C8H6Br4 (P21/c): calculated and measured properties

### Volume
| source | value | notes |
|---|---|---|
| r2SCAN+rVV10 | 14.07 Å³/atom | calculated |
| lab | 14.36 Å³/atom | 100 K, diffraction |